| compound | symmetry | system | theory | remark | result | experiment |
|---|---|---|---|---|---|---|
| Co5Nb | Cmmm | - | SOGGA11 | - | near-Fermi-level density of states (DOS, window half-width ≈ 0.4 eV) 1.284 states/eV per atom; spin polarization near E_F -29.65 %; max. atomic spin moment m_s 1.209 μB | - |
| Ag2PtPdSr2Ge4 | C222 | - | r2SCAN+rVV10 | - | near-Fermi-level density of states (DOS, window half-width ≈ 0.4 eV) 0.431 states/eV per atom | - |
| Zr4V3CrGe4 | C2/m | - | GGA-PBEsol | - | near-Fermi-level density of states (DOS, window half-width ≈ 0.4 eV) 0.529 states/eV per atom; G_H 84.03 GPa; VRH Young's modulus 215.1 GPa; frequency of the highest optical mode at Γ in the computed cell 311.0 cm⁻¹; polycrystalline Poisson's ratio ν (Hill average) 0.280; polycrystalline longitudinal sound velocity 6.133 km s⁻¹ | - |
| MnGa4 | Im-3m | +2% biaxial strain in the (111) plane, other dimensions held | DFT-LDA | - | near-Fermi-level density of states (DOS, window half-width ≈ 0.4 eV) 0.366 states/eV per atom; max. atomic spin moment m_s 1.517 μB | MnGa4 (Im-3m): ordered moment 0.8 μB (for Mn, at 1.5 K, by neutron powder diffraction, on a polycrystal) |
| CuAuMg6Zn4 | Imm2 | - | LAK | - | near-Fermi-level density of states (DOS, window half-width ≈ 0.4 eV) 0.231 states/eV per atom | - |
| SnRh2V | I4/mmm | - | GGA-PBEsol | - | near-Fermi-level density of states (DOS, window half-width ≈ 0.4 eV) 0.786 states/eV per atom; spin polarization near E_F 54.38 %; max. atomic spin moment m_s 1.071 μB | - |
| NiAs-type AlP | P63/mmc | - | SCAN | - | near-Fermi-level density of states (DOS, window half-width ≈ 0.4 eV) 0.156 states/eV per atom | - |
| theta-Al2Cu | I4/mcm | - | GGA-PBEsol | - | near-Fermi-level density of states (DOS, window half-width ≈ 0.4 eV) 0.343 states/eV per atom | - |
| Sc4Bi2AsTe | Cmmm | - | HSE | - | near-Fermi-level density of states (DOS, window half-width ≈ 0.4 eV) 0.314 states/eV per atom; G_H 43.48 GPa; VRH Young's modulus 108.6 GPa; frequency of the highest optical mode at Γ in the computed cell 259.7 cm⁻¹; Sc4Bi3Te–Sc4As3Te mixing energy (Cmmm endmembers as reference) 14.63 meV/atom; polycrystalline Poisson's ratio ν (Hill average) 0.249 | - |
| Pt3STe4Se | R3 | - | HSE06+D3(BJ) | - | near-Fermi-level density of states (DOS, window half-width ≈ 0.4 eV) 0.261 states/eV per atom; Pt3SSe5–Pt3STe5 mixing energy (R3 endmembers as reference) 6.374 meV/atom | - |
| AlNiCo2Nb2 | P2/m | - | LDA (VWN) | - | near-Fermi-level density of states (DOS, window half-width ≈ 0.4 eV) 0.884 states/eV per atom | - |
| InGaAu2Ba | F222 | - | DFT-LDA | - | near-Fermi-level density of states (DOS, window half-width ≈ 0.4 eV) 0.555 states/eV per atom | - |
| CaFeCoSiP | Imm2 | - | r²SCAN | - | near-Fermi-level density of states (DOS, window half-width ≈ 0.4 eV) 0.431 states/eV per atom; frequency of the highest optical mode at Γ in the computed cell 418.8 cm⁻¹; CaCo2SiP–CaFe2SiP mixing energy (I4mm endmembers as reference) -25.07 meV/atom | - |
| Al6IrNiRh4 | I4/mmm | - | DFT-LDA | - | near-Fermi-level density of states (DOS, window half-width ≈ 0.4 eV) 0.383 states/eV per atom | - |
| In7SnPb | P312 | - | HSE | - | near-Fermi-level density of states (DOS, window half-width ≈ 0.4 eV) 0.412 states/eV per atom; frequency of the highest optical mode at Γ in the computed cell 101.3 cm⁻¹; In7Sn2–In7Pb2 mixing energy (P-31m endmembers as reference) 1.190 meV/atom | - |
| CdZn2Ir3Sr6 | Cm | - | HISS | - | near-Fermi-level density of states (DOS, window half-width ≈ 0.4 eV) 0.506 states/eV per atom; Sr2IrZn–Sr2IrCd mixing energy (R3m endmembers as reference) -0.413 meV/atom | - |
| Al2Rh2Y | Fmmm | - | r²SCAN | - | near-Fermi-level density of states (DOS, window half-width ≈ 0.4 eV) 0.465 states/eV per atom; frequency of the highest optical mode at Γ in the computed cell 384.7 cm⁻¹ | - |
| Ba3SrBe2As4 | Cm | - | WC | - | near-Fermi-level density of states (DOS, window half-width ≈ 0.4 eV) 0.138 states/eV per atom | - |
| Fe2Sb2O7 | C2/m | on the lattice of Fe2As2O7 | GGA-PBEsol | - | near-Fermi-level density of states (DOS, window half-width ≈ 0.4 eV) 0.548 states/eV per atom; spin polarization near E_F -88.91 %; max. atomic spin moment m_s 3.461 μB | - |
| WRe2V3P6 | P-31m | - | GGA-PBEsol | - | near-Fermi-level density of states (DOS, window half-width ≈ 0.4 eV) 0.458 states/eV per atom; G_H 150.2 GPa; VRH Young's modulus 369.4 GPa; frequency of the highest optical mode at Γ in the computed cell 461.5 cm⁻¹; VWP2–VReP2 mixing energy (P-3m1 endmembers as reference) -9.421 meV/atom; polycrystalline Poisson's ratio ν (Hill average) 0.230 | - |
| GeAs2 | Pa-3 | - | MGGAC | - | near-Fermi-level density of states (DOS, window half-width ≈ 0.4 eV) 0.265 states/eV per atom | - |
| Ga2Au4YLa5 | I4mm | - | HSE | doubtful: the average over energy may be far from the value at the Fermi level itself, and can even change the other way | near-Fermi-level density of states (DOS, window half-width ≈ 0.4 eV) 0.628 states/eV per atom | - |
| SnLa6SiC2 | Fm-3m | - | WC | - | near-Fermi-level density of states (DOS, window half-width ≈ 0.4 eV) 0.577 states/eV per atom | - |
| CuAgB2Se4 | P-1 | - | HSE | - | near-Fermi-level density of states (DOS, window half-width ≈ 0.4 eV) 0.079 states/eV per atom | - |